Calculations on NiO2 (R-3m) with MACE-MPA-0+D3(BJ) (machine-learned potential) (remark: without LO-TO splitting) yield a maximum zone-center phonon frequency (no LO-TO splitting) of 607 cm^-1.
Calculations on ordered Ba₀.₅Sr₀.₅PtGaSn₂ (Amm2) with hybrid DFT (HSE06) (remark: without LO-TO splitting) yield a maximum zone-center phonon frequency (no LO-TO splitting) of 204 cm^-1.
With DFT (r2SCAN), we obtain for Ga₄BAs₄Sb (R3m) (remark: without LO-TO splitting) a maximum zone-center phonon frequency (no LO-TO splitting) of 618 cm^-1.
With r2SCAN+D3(BJ), we obtain for Ti₂SrCa₂O₇ (I4/mmm) (remark: without LO-TO splitting) a maximum zone-center phonon frequency (no LO-TO splitting) of 720 cm^-1.
With DFT (r2SCAN), we obtain for ordered Si₀.₅Ge₀.₃₇₅Sn₀.₁₂₅ (Cm) (-2% biaxial strain in the (001) plane) (remark: without LO-TO splitting) a maximum zone-center phonon frequency (no LO-TO splitting) of 508 cm^-1.
Calculations on hcp Pt (P6₃/mmc) with EAM (force field) (remark: without LO-TO splitting) yield a maximum zone-center phonon frequency (no LO-TO splitting) of 151 cm^-1.
With SevenNet-0 (machine-learned potential), we obtain for GaCoFeV (F4̄3m) (-0.8% biaxial strain in the (001) plane) (remark: without LO-TO splitting) a maximum zone-center phonon frequency (no LO-TO splitting) of 208 cm^-1.
Calculations on ilmenite-type NiMnO₃ (R3̄) with PET-OMat-S (machine-learned potential) (remark: without LO-TO splitting) yield a maximum zone-center phonon frequency (no LO-TO splitting) of 618 cm^-1.
With DFT (LDA), we obtain for Bi₃Sb₂Se (P3̄m1) (remark: without LO-TO splitting) a maximum zone-center phonon frequency (no LO-TO splitting) of 134 cm^-1.
With HISS, we obtain for RhIr (P6̄m2) (remark: without LO-TO splitting) a maximum zone-center phonon frequency (no LO-TO splitting) of 188 cm^-1.
Calculations on ordered Zn₀.₂₅Hg₀.₇₅Te (R3m) with DFT (PBEsol) (remark: without LO-TO splitting) yield a maximum zone-center phonon frequency (no LO-TO splitting) of 177 cm^-1.
Experiment gives InAs (P63mc) a highest zone-centre phonon of 217.2 cm⁻¹ (nanostructure, 78 K, Raman scattering). Calculations on wurtzite InAs (P6₃mc) with DFT (r2SCAN) (remark: without LO-TO splitting) yield a maximum zone-center phonon frequency (no LO-TO splitting) of 212 cm^-1.
Experimentally, unstrained CdSe (P63mc) has a zone-centre TO phonon of 20.6 meV (300 K). With HSE12, we obtain for rocksalt CdSe (+2% biaxial strain in the (001) plane, other dimensions held) (remark: without LO-TO splitting) a maximum zone-center phonon frequency (no LO-TO splitting) of 86 cm^-1.
Calculations on L10 CoPt (P4/mmm) (-1.2% uniaxial strain along [110]) with BEEF-vdW (remark: without LO-TO splitting) yield a maximum zone-center phonon frequency (no LO-TO splitting) of 206 cm^-1.
Calculations on AgY₂Mg (Fm3̄m) with DFT (PBEsol) (remark: without LO-TO splitting) yield a maximum zone-center phonon frequency (no LO-TO splitting) of 232 cm^-1.
Calculations on NbTi₂Si₂ (P4/mbm) (-1.5% uniaxial strain along [110]) with DFT (r2SCAN) (remark: without LO-TO splitting) yield a maximum zone-center phonon frequency (no LO-TO splitting) of 481 cm^-1.
With DFT (r2SCAN), we obtain for NiCu₂GeS₄ (I4̄) (remark: without LO-TO splitting) a maximum zone-center phonon frequency (no LO-TO splitting) of 347 cm^-1.
Calculations on PdPtSi₄ (P4/mmm) (at 10 GPa) with DFT (r2SCAN) (remark: without LO-TO splitting) yield a maximum zone-center phonon frequency (no LO-TO splitting) of 454 cm^-1.
With DFT (r2SCAN), we obtain for ordered In₀.₅Al₀.₅P₀.₇₅As₀.₂₅ (P4̄m2) (+1.5% uniaxial strain along [110]) (remark: without LO-TO splitting) a maximum zone-center phonon frequency (no LO-TO splitting) of 416 cm^-1.
With hybrid DFT (HSE06), we obtain for SnZn₂La₂ (Immm) (remark: without LO-TO splitting) a maximum zone-center phonon frequency (no LO-TO splitting) of 187 cm^-1.
Calculations on SnAg₂MgSe₄ (I4̄2m) (+1% biaxial strain in the (100) plane, other dimensions held) with HSEsol (remark: without LO-TO splitting) yield a maximum zone-center phonon frequency (no LO-TO splitting) of 276 cm^-1.
Calculations on Ta₄BN (I4̄m2) with SevenNet-l3i5 (machine-learned potential) (remark: without LO-TO splitting) yield a maximum zone-center phonon frequency (no LO-TO splitting) of 704 cm^-1.
With DFT (PBEsol), we obtain for KClF6 (R-3) (+0.75% uniaxial strain along [11-20]) (remark: without LO-TO splitting) a maximum zone-center phonon frequency (no LO-TO splitting) of 583 cm^-1.
Calculations on InTa₃ (P4/mmm) (+1.2% biaxial strain in the (100) plane) with DFT (r2SCAN) (remark: without LO-TO splitting) yield a maximum zone-center phonon frequency (no LO-TO splitting) of 181 cm^-1.
Experiment gives SnO2 (P42/mnm) a highest zone-centre phonon of 782 cm⁻¹ (rutile, single crystal, B2g). With DFT (PBEsol), we obtain for rutile SnO2 (P42/mnm) (remark: without LO-TO splitting) a maximum zone-center phonon frequency (no LO-TO splitting) of 734 cm^-1.
Calculations on Al₂BaS₄ (I422) with hybrid DFT (HSE06) (remark: without LO-TO splitting) yield a maximum zone-center phonon frequency (no LO-TO splitting) of 519 cm^-1.
Calculations on ordered Ga₀.₅Al₀.₅As₀.₂₅Sb₀.₇₅ (R3m) with DFT (r2SCAN) (remark: without LO-TO splitting) yield a maximum zone-center phonon frequency (no LO-TO splitting) of 358 cm^-1.
Experimentally, unstrained GeO2 (rutile-type, P42/mnm) has a highest zone-centre phonon of 873 cm⁻¹ (300 K, micro-Raman spectroscopy). With MACE-MPA-0 (machine-learned potential), we obtain for rutile GeO₂ (P4₂/mnm) (+5.4% shear strain between [001] and [100]) (remark: without LO-TO splitting) a maximum zone-center phonon frequency (no LO-TO splitting) of 778 cm^-1.
With DFT (r2SCAN), we obtain for ordered In₀.₂Al₀.₈Sb₀.₈As₀.₂ (R3m) (remark: without LO-TO splitting) a maximum zone-center phonon frequency (no LO-TO splitting) of 355 cm^-1.
Calculations on ordered In₀.₄Ga₀.₆As₀.₆Sb₀.₄ (R3m) (on the lattice of In2Ga3P3Sb2) with DFT (PBEsol) (remark: without LO-TO splitting) yield a maximum zone-center phonon frequency (no LO-TO splitting) of 272 cm^-1.
Calculations on V₂NiTe₄ (C2/m) with DFT (PBEsol) (remark: without LO-TO splitting) yield a maximum zone-center phonon frequency (no LO-TO splitting) of 287 cm^-1.
With hybrid DFT (HSE06), we obtain for Al₂Pd₅La (I4/mmm) (remark: without LO-TO splitting) a maximum zone-center phonon frequency (no LO-TO splitting) of 322 cm^-1.